According to HISS, the (100) surface of Cd2HgS2Se in Cmc21 (6.3 Å film) has a calculated lowest direct band-gap energy E_dir of 2.723 eV.
According to DFT-LDA, the (100) surface of Ca3HfN6Zr2 in C2/m, no. 12 (7.0 Å thick film) has a calculated lowest direct band-gap energy E_dir of 0.644 eV.
At the HSE12 level, the (101) surface of Rb2ZrCl4Br2 in I4/m (17.9 Å film) shows a calculated lowest direct band-gap energy E_dir of 5.009 eV. Experimentally, bulk Rb2ZrCl4Br2 (alloy, Fm-3m) has an optical gap of 3.78 eV (optical band gap).
At the GAM level, the (010) surface of Pb3S2Se in C2/c, no. 15 (19.0 Å thick film) shows a calculated lowest direct band-gap energy E_dir of 0.411 eV.